r2SCAN+rVV10 predicts that NaCa4GaAs2Te3 [P2_1/c] has a volume of 27.9 Å³/atom.

r2SCAN meta-GGA gives Ta2ZnN [P-3m1] a volume of 13.8 Å³/atom.

r2SCAN+rVV10 gives P2Te3 [P21/c] a volume of 29.7 Å³/atom.

r2SCAN+rVV10 predicts that KBiSe2 [C2/c] has a volume of 32.3 Å³/atom. When KBiSe2 (R-3m) is measured, the volume is 30.22 Å³/atom (298 K, diffraction).

DFT (PBEsol) predicts that Ta6PdBi [Cmcm] has a volume of 19.2 Å³/atom.

r2SCAN meta-GGA predicts that Ba4Al6O12Te [I-43m] has a volume of 19.3 Å³/atom.

r2SCAN meta-GGA gives NaSr4SiS4 [I-4] a volume of 27.2 Å³/atom.

r2SCAN meta-GGA gives ScGe [P63/mmc] a volume of 21.0 Å³/atom.

r2SCAN meta-GGA gives Ba3Zr2Se2S5 [P42/mnm] a volume of 27.7 Å³/atom.

r2SCAN meta-GGA predicts that SrNb4O8 [P6_3/mmc] (no spin) has a volume of 14.7 Å³/atom.

r2SCAN meta-GGA predicts that AcBO3 [P21/m] has a volume of 14.0 Å³/atom.

r2SCAN meta-GGA predicts that LiTiPt2 [Fm-3m] has a volume of 14.3 Å³/atom.

HSE06 hybrid DFT gives ThB4O8 [C2/m] a volume of 9.1 Å³/atom.

r2SCAN+rVV10 predicts that PbPtSnO6 [P42nm] has a volume of 12.2 Å³/atom.

r2SCAN meta-GGA gives Cd3(CO3)2 [R-3c] a volume of 14.6 Å³/atom.

r2SCAN+rVV10 gives CsKZnBe2Te4 [C2/m] a volume of 30.2 Å³/atom.

r2SCANh predicts that chalcopyrite BeGeP2 has a volume of 17.4 Å³/atom.

HSE06 hybrid DFT predicts that LiBa3SiTe4I3 [P6_3] has a volume of 38.8 Å³/atom.

r2SCAN meta-GGA gives Nb2CoAl3 [P4/mmm] a volume of 14.9 Å³/atom.

HSE06 hybrid DFT gives WSi2N4 [P63/mmc] a volume of 10.9 Å³/atom.

r2SCAN meta-GGA predicts that Li3GeBO5 [Pna21] has a volume of 8.9 Å³/atom.

r2SCAN meta-GGA predicts that Ta3Ni4Si4 [Immm] has a volume of 13.0 Å³/atom.

r2SCAN+rVV10 predicts that Mg3Sc6Zr2Te14Se2 [R3m] has a volume of 30.9 Å³/atom.

r2SCAN meta-GGA predicts that Ti4Hg4Zn3 [I4/mmm] has a volume of 18.4 Å³/atom.

r2SCAN meta-GGA predicts that Al6CON4 [P21] has a volume of 10.6 Å³/atom.

r2SCAN meta-GGA predicts that VCu7P4 [P-43m] has a volume of 13.6 Å³/atom.

r2SCAN meta-GGA gives NaBiTe2 [Fd-3m] a volume of 32.8 Å³/atom.

r2SCAN meta-GGA gives Cs4Zn3F10 [Cmce] a volume of 18.3 Å³/atom. Measurements on it find a volume of 18.35 Å³/atom (293 K, diffraction).

r2SCANh gives Zn23SnMo8N32 [Cm] a volume of 12.2 Å³/atom.

r2SCAN+U gives Sr16Cr7W8SbO48 [P1] a volume of 12.4 Å³/atom.

r2SCAN meta-GGA gives Ni3Pt2Ga10 [P4/mbm] a volume of 15.7 Å³/atom.

r2SCAN+U gives MgTeO3 [Pnma] a volume of 12.1 Å³/atom.